Calculated properties

r2SCAN run on wurtzite BAs (space group P63mc), +2.4% biaxial strain in the (0001) plane, other dimensions held finished: E_strain = 18.42 meV/atom, average in-plane stress (tensile positive) = 8.604 GPa
PBE run on Br6Cs2Se (space group Fm-3m), +0.5% biaxial strain in the (001) plane finished: mean atomic volume = 35.4 Å3/atom
PET-OMat-S (machine-learned potential) run on O2Ti (space group P4_2/mnm), on the lattice of SnO2 finished: Hill shear modulus = 68.57 GPa, modulus of elasticity (Hill average) = 159.1 GPa, elastic stiffness coefficient c11 = 119.1 GPa, elastic stiffness coefficient c12 = 13.69 GPa, elastic stiffness coefficient c13 = 77.39 GPa, elastic stiffness coefficient c33 = 239.3 GPa; vs experiment: unstrained O2Ti (P42/mnm): Young's modulus = 284.2 GPa (density 4250 kg/m3, read from graph), C12 = 175 GPa (single crystal, 300 K); unstrained O2Ti (rutile, P42/mnm): shear modulus = 115 GPa, C11 = 273 GPa (single crystal, 293 K), C13 = 149.57 GPa (single crystal, 298 K), C33 = 484 GPa (single crystal, 293 K)
PET-MAD-S 1.6 (machine-learned potential) run on SnSi4Ge5 (space group I-4m2), +1% uniaxial strain along [110] finished: mean atomic volume = 22.8 Å3/atom
PBEsol run on HfNbSi2 (space group Pmmm) finished: ρ = 8.413 g/cm³, mean NN distance = 2.644 angstrom, a = 3.675 angstrom, b = 3.803 angstrom, lattice constant c = 4.627 angstrom, mean distance d_avg of the 12 nearest atoms from the Hf site = 2.864 angstrom
PBE run on BiF12Li2P (space group P-1), on the lattice of Li2BiAsF12 finished: mean NN distance = 1.856 angstrom, mean distance d_avg of the 6 nearest atoms from the P site = 1.642 angstrom
PBE run on CdHg5Te6 (space group C2), +1% biaxial strain in the (001) plane finished: mean atomic volume = 34.1 Å3/atom
PBE run on AgPt2Zn (space group P4/mmm), -3% biaxial strain in the (001) plane, other dimensions held finished: DOS within ~0.2 eV of E_F = 0.509 states/eV per atom, E_strain = 36.32 meV/atom, average in-plane stress (tensile positive) = -13.06 GPa